Computed values

When cubic SrF2 (Fm-3m) is calculated with HSE06@PBE, the calculated lowest direct bandgap is 9.207 eV.

We ran GW (G₀W₀@PBEsol) on antifluorite Na2Se (Fm-3m) (at 3 GPa) and found that its calculated lowest direct bandgap is 3.995 eV.

When antifluorite Rb2S (Fm-3m) (P = 4 GPa) is calculated with GW (G₀W₀@PBEsol), the calculated lowest direct bandgap is 4.615 eV.

We ran DFT-r2SCAN on Li3Sb (Fm-3m) and found that its calculated lowest direct bandgap is 3.166 eV. Experimentally, Li3Sb (Fm-3m) has a smallest direct gap of 3.1 eV (film, optical).

When zincblende ZnTe (P = 4.5 GPa) is calculated with MS2, the calculated lowest direct bandgap is 1.951 eV. Experiment gives ZnTe (F-43m) at ambient pressure a band gap of 2.3 eV (bulk).

We ran DFT-PBE on zincblende BN (biaxial ε∥ = -1%, (110) plane) and found that its calculated lowest direct bandgap is 8.758 eV. As measured, BN (hexagonal layered, P63/mmc) has a smallest direct gap of 6.36 eV (film, 300 K, photocurrent excitation spectroscopy).

We ran PBE0@PBE on NaNCO (R3m) (biaxial ε∥ = -0.75%, (0001) plane) and found that its calculated lowest direct bandgap is 6.905 eV.

We ran DFT (LDA) on ordered Ga0.75Al0.25As (P-4m2) and found that its calculated lowest direct bandgap is 0.778 eV. In the lab, Ga0.75Al0.25As (alloy, F-43m) shows a band gap of 1.81 eV (film, 300 K, direct, reflectivity).

We ran HSE06@PBE on wurtzite BAs (P63mc) and found that its calculated lowest direct bandgap is 2.981 eV. Experiment gives BAs (F-43m) a smallest direct gap of 4.12 eV (298 K, ellipsometry).

When B1 CaS (biaxial ε∥ = +0.8%, (111) plane) is calculated with GW (G₀W₀@LDA), the calculated lowest direct bandgap is 4.984 eV. Experimentally, unstrained CaS (Fm-3m) has a smallest direct gap of 5.3 eV.

We ran rev-vdW-DF2 on AlBP2 (R3m) (+2% strain along the [11-20] axis, no transverse cell relaxation) and found that its calculated lowest direct bandgap is 1.295 eV.

When vacancy-ordered double perovskite Cs2PtI6 is calculated with DFT-HSE06, the calculated lowest direct bandgap is 1.376 eV. In experiments on it, the band gap is 1.3 eV (powder, experimental gap).

When zincblende BeS is calculated with DFT-HSE06, the calculated lowest direct bandgap is 6.832 eV.

When rocksalt SrSe (Fm-3m) (P = 6 GPa) is calculated with DFT-PBE, the calculated lowest direct bandgap is 2.613 eV. Experimentally, SrSe (Fm-3m) at ambient pressure has a smallest direct gap of 4.47 eV (single crystal, optical spectra).

When delafossite CuGaO2 (R-3m) is calculated with HSEsol, the calculated lowest direct bandgap is 3.739 eV. In the lab, CuGaO2 (Pna21) shows a band gap of 1.47 eV (powder, diffuse reflectance absorption edge).

When K4ZnP2 (R-3m) is calculated with HSE06@PBE, the calculated lowest direct bandgap is 1.759 eV.